DFT results

Task: estimate the MACE-MPA-0 (machine-learned potential) result for monoclinic Sn2Sb2Te3Se2 (#8).
Answer: highest zone-centre vibration of the computed cell 149.9 cm⁻¹

Q: What does rVV10 give for InGaS2Se (Cmc21) (remark: without LO-TO splitting)?
A: The top optical phonon is 353 cm⁻¹.

Task: estimate the PBEsol result for SrFeIrSe6 (P312).
Answer: bulk modulus 53 GPa

Task: estimate the HSE06 result for trigonal MgHgZnSe3 (#156).
Answer: lowest optical phonon at the zone centre (negative if imaginary) 31.58 cm⁻¹

Q: What does r2SCAN give for YAgOS (R-3m)?
A: The volume is 17 Å³ per atom.

Task: estimate the SevenNet-l3i5+D3(BJ) (machine-learned potential) result for tetragonal Cu2GaBTe4 (#82) (+1% uniaxial strain parallel to [100]).
Answer: volume 24 Å³ per atom

Task: estimate the evGW0@PBEsol result for trigonal TlCdPCl6 (#149).
Answer: calculated smallest direct gap 4.355 eV

Q: What does PBEsol give for Ti3N (P6322)?
A: The lowest optical phonon at the zone centre (negative if imaginary) is 132.0 cm⁻¹.

Q: What does PET-OMat-S (machine-learned potential) give for tetragonal CaSnTe2 (#123) ((001) in-plane biaxial strain of -4.5%, no out-of-plane cell relaxation)?
A: The energy relative to the unstrained cell is 51.29 meV/atom and the mean in-plane stress, positive in tension is -6.282 GPa.

Q: What does LDA give for tetragonal ordered Ta0.5Nb0.5Pt2Al3 (#139)?
A: The energy of formation is -0.7 eV per atom.

Task: estimate the HSE06 result for trigonal GaAu2Cu9 (#164).
Answer: calculated band gap 0.0 eV

Task: estimate the r2SCAN result for tetragonal ordered Zr0.5Ti0.5ZnCuIn (#115).
Answer: volume 16 Å³ per atom

Q: What does SevenNet-l3i5 (machine-learned potential) give for rhombohedral Ti3Cr2Si2C7 (#160)?
A: The lowest optical phonon at the zone centre (negative if imaginary) is 33.95 cm⁻¹.

Q: What does r2SCAN give for Bi2SiO5 (Cmc21) (-3% uniaxial strain along [100], other dimensions held)?
A: The energy relative to the unstrained cell is 5.220 meV/atom and the uniaxial stress, positive in tension is -4.072 GPa.

Q: What does r2SCAN+D3(BJ) give for monoclinic Zr2SnSe5Te (#8)?
A: The density is 5.564 g/cm³, the mean distance to the nearest neighbour is 2.680 Å, the lattice constant a is 14.47 Å, the lattice constant b is 3.844 Å, the lattice constant c is 9.155 Å and the β of the conventional cell is 105.1 °.

Q: What does HSE06 give for Pd (Fm-3m) (-1.6% uniaxial strain along [111])?
A: The volume is 15 Å³ per atom.
Experimentally, unstrained Pd (Fm-3m) has a volume of 14.71 Å³/atom (diffraction).

Q: What does r2SCAN+D4 give for 6H-zinc sulphide (4.5 GPa)?
A: The calculated smallest direct gap is 3.015 eV.
Experiment gives ZnS (6H, P63mc) at ambient pressure a band gap of 3.84 eV.

Q: What does r2SCAN give for rhombohedral Ca2Pd3Si (#166) (+1% (11-20) biaxial strain)?
A: The lowest optical phonon at the zone centre (negative if imaginary) is 81.35 cm⁻¹.

Task: estimate the r2SCAN result for monoclinic NaCd2InSeS3 (#8).
Answer: volume 27 Å³ per atom

Q: What does PBEsol give for BaInSb (P3m1)?
A: The volume is 35 Å³ per atom.

Task: estimate the PBEsol result for rhombohedral GdOF (gadolinium oxyfluoride) (#166).
Answer: volume 14 Å³ per atom

Q: What does PBEsol give for orthorhombic V2MoO8 (#35) (-1.5% uniaxial strain parallel to [010]) (remark: doubtful)?
A: The mean electronic relative permittivity is 6.262 and the long-wavelength refractive index (mean over directions) is 2.502.

Task: estimate the PBEsol+DMFT result for cubic V4SiS8 (#216) (in the unit cell of V4SiSe8).
Answer: largest lasting moment of a d shell in the paramagnet 0.909 μB, largest instantaneous moment of a d shell 1.988 μB and mass enhancement of the quasiparticles 2.342

Task: estimate the HSE06 result for Ti5Pt3 (P4/mmm).
Answer: density of states within about 0.2 eV of the Fermi level 0.588 states/eV per atom